Simulation summary

Within HSE06, Sn3S2Se4 [#164] is found to have a computed largest spacing between adjacent energy levels near the Fermi level of 1.248 eV and a computed energy gap between occupied and unoccupied states of 1.248 eV.
Within r²SCAN+D3(BJ)-ATM, Rb2Ag2ZrSe2Te2 [#5] is found to have a computed largest spacing between adjacent energy levels near the Fermi level of 2.050 eV and a computed energy gap between occupied and unoccupied states of 2.050 eV.
S substituting for Te (site 3 of 3) in Ag2SnTe3 [Cc] (1 in 18) was studied in Hartree-Fock (remark: doubtful), where its computed largest spacing between adjacent energy levels near the Fermi level equals 6.332 eV and its computed energy gap between occupied and unoccupied states equals 6.332 eV. Experimentally, undoped Ag2SnTe3 (phase not stated) has a band gap of 0.08 eV (electrical).
A neutral Pd-site vacancy (V_Pd) in calcium palladium hydride (Ca2PdH4) [#139] (35-atom host supercell) was studied in HSEsol, where its computed largest spacing between adjacent energy levels near the Fermi level equals 1.397 eV and its computed energy gap between occupied and unoccupied states equals 1.397 eV.
Li6Nb2PO6 [#1] (dopants on mutually distant sites) was studied in HSE06 (remark: doubtful), where its computed largest spacing between adjacent energy levels near the Fermi level equals 1.151 eV.
Substitutional S on the O site (S_O) in Ba2SrSeO6 [#225] (substituted fraction x = 1/24) was studied in PBEsol, where its computed largest spacing between adjacent energy levels near the Fermi level equals 2.201 eV and its computed energy gap between occupied and unoccupied states equals 2.201 eV.
Within GW (G0W0@r²SCAN), In substituting for Mg in Mg2PN3 [Cmc21] (1 in 16) is found to have a computed largest spacing between adjacent energy levels near the Fermi level of 2.516 eV and a computed energy gap between occupied and unoccupied states of 1.395 eV. In the lab, undoped Mg2PN3 (Cmc21) shows a band gap of 5.0 eV (powder, diffuse reflectance).
Within HSE12, substitutional Ca on the Hg site (Ca_Hg) in mercury telluride (HgTe) [#154] (8.33% Ca doping) is found to have a computed largest spacing between adjacent energy levels near the Fermi level of 1.429 eV and a computed energy gap between occupied and unoccupied states of 1.429 eV. In experiments on undoped HgTe (F-43m), the band gap is 0 eV (a semimetal, at an unstated temperature).
Substitutional Hg on the In site (Hg_In) (site 2 of 3) in ordered In0.375Al0.625P0.75As0.25 [#6] (substituted fraction x = 1/6) was studied in RS-DDH, where its computed largest spacing between adjacent energy levels near the Fermi level equals 1.440 eV and its computed energy gap between occupied and unoccupied states equals 0.000 eV.
Within PBEsol, a neutral La-site vacancy (V_La) in BaLaNO [#29] (32-atom host supercell) (remark: doubtful) is found to have a computed largest spacing between adjacent energy levels near the Fermi level of 1.229 eV.
As substituting for S in ZnGa2S4 [P-42m] (1 in 16) was studied in r2SCAN (remark: doubtful), where its computed largest spacing between adjacent energy levels near the Fermi level equals 0.921 eV.
Within HSE06, substitutional Sb on the Te site (Sb_Te) in Pb3S2Te [#2] (substituted fraction x = 1/4) is found to have a computed largest spacing between adjacent energy levels near the Fermi level of 0.747 eV and a computed energy gap between occupied and unoccupied states of 0.000 eV.
Within HSE06, copper tantalum oxide (CuTaO3) [#12] is found to have a computed largest spacing between adjacent energy levels near the Fermi level of 2.977 eV and a computed energy gap between occupied and unoccupied states of 2.977 eV. As measured, CuTaO3 (R-3c) has a band gap of 2.23 eV (powder, diffuse reflectance).
Within DD-RSH-CAM, a neutral Al antisite on the Y site (Al_Y) (site 2 of 2) in ordered YSc1.5Al0.5N3 [#6] (24-atom host supercell) is found to have a computed largest spacing between adjacent energy levels near the Fermi level of 1.792 eV and a computed energy gap between occupied and unoccupied states of 1.792 eV.
magnesium nickel oxide (Mg2NiO3) [#164] was studied in M05-2X, where its computed largest spacing between adjacent energy levels near the Fermi level equals 9.581 eV, its computed energy gap between occupied and unoccupied states equals 9.581 eV and its maximum local spin moment equals 1.765 Bohr magnetons.
Li3VOF5 [#1] was studied in r²SCAN+rVV10, where its computed largest spacing between adjacent energy levels near the Fermi level equals 2.753 eV and its computed energy gap between occupied and unoccupied states equals 1.955 eV.